Calculated properties

| compound | symmetry | case | method | remark | result | experimental value |
|---|---|---|---|---|---|---|
| MgCaAsI | R-3m, #166 | - | HSE06+D3 | - | volume 28 Å³ per atom | - |
| orthorhombic MgSiN2 | Pna21 | - | HSE | - | theoretical least direct gap 5.98 eV | MgSiN2 (Pna21): smallest direct gap 6.35 eV (film, optical transmittance) |
| La2ThTl | P4/mmm | - | the learned potential PET-MAD, at its own relaxed structure and not DFT's | - | volume in a learned potential, at its own relaxed structure 31.57 Å³ per atom; formation energy in a learned potential, at its own relaxed structures -0.209 eV per atom; energy above rivals in a learned potential, at its own relaxed structures 124 meV per atom | - |
| Mo3B | Cmcm | - | GGA-PBEsol | - | formation energy -0.3 eV per atom | - |
| HgSi2O4 | R-3m | - | r²SCAN | or more | electron mass in the heaviest direction 50 mₑ | - |
| Co2FeCrB2 | Fmm2, #42 | - | GGA-PBE | - | formation energy -0.3 eV per atom | - |
| NaIOF2 | Cmc2_1, #36 | - | r²SCAN | - | static dielectric constant 9 | - |
| BiAlB2O6 | C2, #5 | - | HSE | - | electronic permittivity 2.74; lowest optical vibration at Γ 112 cm⁻¹; highest vibration at Γ, with the longitudinal shift 1519 cm⁻¹ | - |
| ilmenite SnCdO3 | R-3, #148 | - | r²SCAN | - | bulk modulus 152 GPa | SnCdO3 (phase not stated): bulk modulus 185 GPa |
| KCl2F | R3m, #160 | - | HSE | - | static dielectric constant 6 | - |
| Sc2NiSb2 | P-4m2 | temperature: 300, grain: 50 | Boltzmann equation in PET-OMat, on a structure that the potential relaxed and DFT didn't | - | share of the lattice thermal conductivity that is tunnelling between modes at 300 K by the Boltzmann equation in a learned potential 1 %; share of the heat-carrying phonons' scattering that is by four-phonon collisions at 300 K by the Boltzmann equation in a learned potential 6 %; free path beyond which half of the heat is carried at 300 K by the Boltzmann equation in a learned potential 41.2 nm; mean lattice thermal conductivity in grains of 50 nm at 300 K by the Boltzmann equation in a learned potential 3.66 W/(m K) | - |
| BeSrPH | P4/nmm, #129 | temperature: 300 | PET-OMat, anharmonic (SCPH), on a structure that the potential relaxed and DFT didn't | - | lowest static frequency in the superlattice at 300 K by SCPH in a learned potential 60 cm⁻¹; static frequency of the softest mode that doubles the cell at 300 K by SCPH in a learned potential 60 cm⁻¹; anharmonicity σ at 300 K by SCPH in a learned potential 0.30; vibrational free energy at 300 K by SCPH in a learned potential 47.0 meV per atom; temperature from which it is stable by SCPH in a learned potential 0.0 K | - |
| InAuPd2 | I4/mmm, #139 | - | r²SCAN | - | formation energy -0.5 eV per atom | - |
| Pt2SrSb2 | P4/nmm, #129 | - | r²SCAN | - | share of sunlight that a flat surface absorbs 42 %; plasmonic quality −ε1/ε2 at 633 nm 0.25; reflectance at 633 nm 52 %; transmittance of daylight through a film 10 nm thick 38 %; contrast of the reflectance between polarisations at 633 nm 1 points; mean ε2 of the transitions between bands from 800 to 2500 nm 29.4 | - |
| perovskite KCuF3 | I4/mcm | - | r2SCAN+rVV10 | - | volume 13 Å³ per atom | volume 13.49 Å³/atom (diffraction) |
| TlSrCO3F | P-6m2, #187 | - | DD-r2SCANH with spin-orbit coupling | - | excess of the least direct gap over the band gap by DD-r2SCANH 0.76 eV | - |
| BiPrO3 | Pnma, #62 | - | r²SCAN | 4f moments left out | net magnetic moment 0.0 μB per atom | - |
| half-Heusler BiNiSc | - | - | r2SCAN+rVV10 | - | mean electron effective mass 0.73 electron masses | - |
| LiSbS2 | C2/c, #15 | - | HSE06 with spin-orbit coupling | - | excess of the least direct gap over the band gap by HSE06 with spin-orbit coupling 0.07 eV; narrowing of HSE06's band gap by spin-orbit coupling -0.02 eV | - |
| BiLiS2 | R-3m, #166 | - | r2SCAN, of the electrons alone, at long wavelengths | - | refractive index 2.943; birefringence 0.568 | - |
| SiAsH | Cmc2_1, #36 | - | r2SCAN+rVV10 | - | formation energy -0.1 eV per atom | - |
| Tl3BH4Br2 | Cmcm, #63 | - | r2SCAN+rVV10 | - | volume 20 Å³ per atom | - |
| BaBO3H | P2_1/c, #14 | gap: HSE06, wavelength: 589, thickness: 500 | r2SCAN with independent particles and HSE06's gap, where absorption reaches 1 per μm | 0.49 eV above the gap | photon energy at which absorption reaches 1 per μm 6.93 eV | - |
| Al2Li3 | R-3m, #166 | - | r2SCAN+rVV10 | - | highest plasma frequency of any direction 5.46 eV; difference between the highest and the lowest plasma frequency 0.31 eV | - |